Simulation summary

Nb3VC2 in P3m1, +3% shear strain between [1-100] and [11-20] by r2SCAN+D3(BJ) => strain energy 5.145 meV per atom, τ 4.117 GPa
SnGe$_{5}$N$_{8}$ in F$\bar{4}$3m, uniaxial strain ∥ [001]: +1.6%, transverse dimensions constant by PBE => m$_{e}$* 0.13 m_e
MgZn$_{4}$O$_{5}$ in C2/m, (001) in-plane biaxial strain of -1% by MACE-MPA-0+D3(BJ) (machine-learned potential) => average volume per atom 10 Å3/atom
Cu$_{3}$SSe$_{2}$ in Cmcm by HSE06 => calculated bandgap energy 0.0 eV
Ga$_{4}$SeS$_{3}$ in P3m1, (0001) in-plane biaxial strain of +1% by r2SCAN+D3(BJ) => direction-averaged hole mass m$_{h}$ (harmonic mean) 0.419 m_e, strain energy 1.722 meV per atom, average of the two in-plane principal stresses (tension taken as positive) 1.377 GPa
InBN2 in P3m1, at 4 GPa by PBEsol => calculated bandgap energy 0.8 eV
Hf3TiS8 in P2/m by LDA (remark: doubtful: the gap is so narrow that the bands may be inverted) => m$_{e}$* 0.60 m_e
ZB indium phosphide, (001) in-plane biaxial strain of -3% by Vashishta (force field) => average volume per atom 25 Å3/atom; vs lab value: unstrained InP (F-43m): volume 25.41 Å³/atom (diffraction)
WAg in Cmmm by vdW-DF2 => mean density of states in a window of roughly ±0.2 eV centred on E$_{F}$ 0.727 states/eV per atom, mean carrier speed at the Fermi energy 5.599 10⁵ m/s
SiGeO$_{4}$ in I4$_{1}$md, ε_[001] = +2%, uniaxial by PET-MAD-S 1.6 (machine-learned potential) (remark: without LO-TO splitting) => maximum zone-center phonon frequency (no LO-TO splitting) 893 cm^-1
Cd$_{2}$Hg$_{2}$ZnS$_{5}$ in Imm2 by r2SCAN0 => calculated lowest direct bandgap 2.371 eV
Fe$_{4}$Co$_{3}$Ni in Cmmm by r2SCAN => mean density of states in a window of roughly ±0.2 eV centred on E$_{F}$ 0.761 states/eV per atom, spin polarization near the Fermi level -65.50 %, largest atomic spin magnetic moment 3.059 μ_B
LaYAl$_{2}$O$_{6}$ in P4/mmm, at p = 4.5 GPa by r2SCAN => volume change -1.960 %
ordered In$_{0.5}$Ga$_{0.5}$AlO$_3$ in R32, ordered R32 structure with 100% unlike-atom pairs by SevenNet-0 (machine-learned potential) => formation enthalpy -2.3 eV per atom
rhombohedral bismuth ferrite in R3c by HSE06 (remark: not the ground state) => largest atomic spin magnetic moment 4.226 μ_B; vs lab value: ordered moment 3.8 μB (for Fe, approximate)
CoNi$_{4}$Cu$_{5}$ in P$\bar{6}$m2, at p = 20 GPa by EAM (force field) => average volume per atom 10 Å3/atom
LaTi$_{2}$S$_{4}$I in P4/mmm by PBEsol => density 3.969 g/cc, average nearest-neighbor distance 2.471 angstrom, lattice constant a 4.696 angstrom, cell length c 9.292 angstrom, average distance from the La site to its 8 nearest neighbors 2.932 angstrom
KScF4 in I-4m2 by SCAN => m$_{e}$* 2.71 m_e
DyTbMn8C2 in P6/mmm by PBE => average volume per atom 13 Å3/atom
sodium antimonide in Pmm2, at p = 1 GPa by r2SCAN => average volume per atom 27 Å3/atom; vs lab value: Na3Sb (P63/mmc) at ambient pressure: volume 29.48 Å³/atom (diffraction)
EuMnO2 in R-3m by PBE (remark: not the ground state; doubtful) => mean density of states in a window of roughly ±0.2 eV centred on E$_{F}$ 0.903 states/eV per atom, spin polarization near the Fermi level 63.88 %
rock-salt sodium hydride by LDA => average volume per atom 13 Å3/atom; vs lab value: volume 14.53 Å³/atom (diffraction)
Pd2Ge in Pnma by r2SCAN => mean density of states in a window of roughly ±0.4 eV centred on E$_{F}$ 0.209 states/eV per atom
Li3TaNb2O9 in Cm by MACE-MPA-0+D3(BJ) (machine-learned potential) => formation enthalpy -2.6 eV per atom